Simulation summary

As measured, Rb2HOBr (P21/m) has a = 6.918, b = 4.483, c = 8.85 Å (single crystal, single-crystal X-ray diffraction, on the paper's own axes). With DFT (r2SCAN), we obtain for Rb2HOBr [P2_1/m] (uniaxial strain ε = -0.5% along [001]) a unit-cell parameter a of 6.963 Å, a unit-cell edge length b of 4.484 Å, a c lattice constant of 8.882 Å, a calculated density of 3.375 g/cm3, a mean nearest-neighbour (NN) spacing of 2.142 Å and a min. Br–1NN distance of 3.186 Å. With optB86b-vdW, we obtain for SnNi2Ba2SbGe4 [Amm2] (with the lattice vectors of Ba2Pt2SnSbGe4) a DOS within ~0.2 eV of EF of 0.400 states/eV per atom. With r2SCAN+rVV10, we obtain for BeMgCd4S2Se4 [Cm] a volume per atom of 24.8 A^3/atom. Calculations on CaInAl [P-62m] with TM (remark: doubtful: it includes the strain energy of another functional's geometry) yield a formation energy per atom of -0.27 eV per atom. With PET-OMat-S (machine-learned potential), we obtain for Ru2AlCu [R-3m] a formation energy per atom of -0.02 eV per atom. With hybrid DFT (HSE06), we obtain for Ru2GeAl [P4/mmm] a DOS within ~0.2 eV of EF of 0.194 states/eV per atom, an average Fermi velocity of 10.10 10⁵ m/s, a polycrystalline shear modulus in the Voigt-Reuss-Hill approximation of 116.8 GPa, a modulus of elasticity (Hill average) of 301.8 GPa, a C11 of 459.1 GPa and a C12 of 140.4 GPa. Calculations on cubic HfSnO3 with DFT (PBEsol) yield a mh* (harmonic average over directions) of 0.379 m0, a polycrystalline shear modulus in the Voigt-Reuss-Hill approximation of 84.49 GPa, a modulus of elasticity (Hill average) of 218.7 GPa, a highest Γ-point phonon frequency of the simulation cell of 583.7 cm⁻¹, a VRH Poisson's ratio of 0.294 and a longitudinal sound velocity vl (polycrystalline) of 5.913 km/s. With DFT (PBEsol), we obtain for Zn7CaO8 [P3m1] (+0.75% isotropic strain within the (10-10) plane) a volume per atom of 12.4 A^3/atom. Calculations on Al2InYN4 [I-4] (+3% isotropic strain within the (001) plane) with B3PW91 yield a volume per atom of 13.3 A^3/atom. With hybrid DFT (HSE06), we obtain for YRhCoP2 [I-4m2] (remark: not the ground state) a calculated band gap of 0.00 eV. Calculations on Ba3SSe2 [P-3m1] with DFT-LDA yield an effective mass of electrons of 0.42 m0. With DFT (r2SCAN), we obtain for Ga2B4As3Sb3 [P3m1] a formation energy per atom of 0.07 eV per atom. As measured, unstrained Mg2SiO4 (Pnma) has a volume of 10.33 Å³/atom (298 K, diffraction). With rigid-ion Morse (force field), we obtain for Mg2SiO4 (magnesium orthosilicate) [Cmc2_1] (-1.2% isotropic strain within the (001) plane) a volume per atom of 9.0 A^3/atom. Calculations on Zn3CoMg2 [R-3m] with optB86b-vdW yield a DOS within ~0.4 eV of EF of 0.482 states/eV per atom. With DFT (r2SCAN), we obtain for AuCa2O2Br [R-3m] (remark: doubtful) a mh* (harmonic average over directions) of 7.323 m0. Calculations on GeVTe3 [R-3] with r2SCAN+rVV10 yield a highest spin moment of any atom of 2.095 μB. With DFT (PBEsol), we obtain for Sc2Ba3S6 [I4/mmm] (with the lattice vectors of Ba3Lu2S6) (remark: without LO-TO splitting) a highest phonon wavenumber at q = 0 (without LO–TO splitting) of 406 cm⁻¹. When BN (P63/mmc) is measured, the band gap is 6.0 eV (hexagonal). With DD-r2SCANH, we obtain for h-boron nitride (initial structure: P63/mmc) a calculated band gap of 6.53 eV. With DFT (r2SCAN), we obtain for Zn3Rh2PtZr3 [P-62m] a minimum optical phonon frequency ω_min at the Γ point (imaginary modes negative) of 88.86 cm⁻¹. With DFT (r2SCAN), we obtain for Nb5TaN6 [P-62m] a volume per atom of 10.6 A^3/atom. Calculations on SnGaKS4 [I-4] with PET-MAD-S 1.6 (machine-learned potential) yield a volume per atom of 28.3 A^3/atom. Calculations on ordered Mg0.5Zn0.5Se0.5S0.5 [P1] (+1.2% isotropic strain within the (001) plane) with DFT (PBEsol) yield a static dielectric constant ε0 of 9.9. With SevenNet-0 (machine-learned potential), we obtain for CdPb2SeS2 [C2/c] (remark: doubtful: the cell and its end members may not have kept one structure) a mixing enthalpy with respect to Immm Pb2CdS3 and Immm Pb2CdSe3 of 1.927 meV/atom. Calculations on SnZr2HfO8 [P-42m] with MACE-MPA-0 (machine-learned potential) yield an incompressibility of 220 GPa.